Computed values

Task: estimate the r²SCAN result for LiCu$_2$F$_6$ [P4$_2$/mnm].
Answer: dE_g/dP -3.6 meV/GPa, calculated volumetric deformation potential of the energy gap 0.30 eV, calculated change in the smallest direct energy gap per unit volumetric strain -0.12 eV, d ln μ/d ln V of the magnetic moment μ -0.03 and hydrostatic bulk modulus 84.8 GPa

Task: estimate the r²SCAN result for YAgSnSe3 [Cmcm].
Answer: dE_g/dP -73.4 meV/GPa, calculated volumetric deformation potential of the energy gap 3.58 eV, calculated change in the smallest direct energy gap per unit volumetric strain 0.67 eV and hydrostatic bulk modulus 48.9 GPa

Task: estimate the r²SCAN result for Ag$_3$BiF$_6$ [P2$_1$/c].
Answer: dE_g/dP 13.4 meV/GPa, calculated volumetric deformation potential of the energy gap -0.50 eV and hydrostatic bulk modulus 37.4 GPa

Q: What does r²SCAN give for CaF2 [Fm-3m]?
A: The dE_g/dP is 67.0 meV/GPa, the calculated volumetric deformation potential of the energy gap is -6.01 eV, the calculated change in the smallest direct energy gap per unit volumetric strain is -6.19 eV and the hydrostatic bulk modulus is 89.7 GPa.
In the lab, it shows a bulk modulus of 84.5 GPa (298 K, ultrasonic pulse superposition).

Task: estimate the r2SCAN+U result for CrAsO$_4$ [Pnma].
Answer: dE_g/dP 37.3 meV/GPa, calculated volumetric deformation potential of the energy gap -3.89 eV, calculated change in the smallest direct energy gap per unit volumetric strain -4.12 eV, d ln μ/d ln V of the magnetic moment μ 0.11 and hydrostatic bulk modulus 104 GPa

Q: What does r²SCAN give for CaPdF$_6$ [R$\bar{3}$]?
A: The dE_g/dP is -10.9 meV/GPa, the calculated volumetric deformation potential of the energy gap is 0.21 eV, the calculated change in the smallest direct energy gap per unit volumetric strain is -0.27 eV and the hydrostatic bulk modulus is 19.5 GPa.

Q: What does r²SCAN give for BaVOF$_5$ [Pbcm]?
A: The dE_g/dP is -29.8 meV/GPa, the calculated volumetric deformation potential of the energy gap is 0.96 eV, the calculated change in the smallest direct energy gap per unit volumetric strain is 0.96 eV and the hydrostatic bulk modulus is 32.1 GPa.

Task: estimate the r²SCAN result for 6H-Ru2DyBa3O9 (remark: 4f levels left out; 4f moments left out).
Answer: dE_g/dP 17.1 meV/GPa, calculated volumetric deformation potential of the energy gap -2.27 eV, d ln μ/d ln V of the magnetic moment μ 0.14 and hydrostatic bulk modulus 132 GPa